First-principles data

r2SCAN+rVV10 run on Au2SO4 (aurous sulfate) (No. 88) finished: V/N = 14.4 Å³ per atom
r2SCAN+rVV10 run on AgSbS2 (silver antimony disulfide) (No. 43) finished: V/N = 21.6 Å³ per atom; vs experimental value: AgSbS2 (C2/c): volume = 23.17 Å³/atom (diffraction)
DFT (r2SCAN) run on Rb2Al2Sb2O7 (P-3m1) finished: V/N = 18.1 Å³ per atom
DFT (r2SCAN) run on Li5(O2)F3 (No. 2) finished: V/N = 8.3 Å³ per atom
DFT (r2SCAN) run on Mg2CuAl3 (P63/mmc) finished: V/N = 16.8 Å³ per atom
r2SCAN+rVV10 run on RbRhAs (No. 129) finished: V/N = 30.1 Å³ per atom
DFT (r2SCAN) run on LaPd2Al3 (No. 191) finished: V/N = 18.7 Å³ per atom; vs experimental value: volume = 18.51 Å³/atom (diffraction)
DFT (r2SCAN) run on SrTiGeO5 (No. 14) finished: V/N = 12.8 Å³ per atom; vs experimental value: volume = 12.75 Å³/atom (diffraction)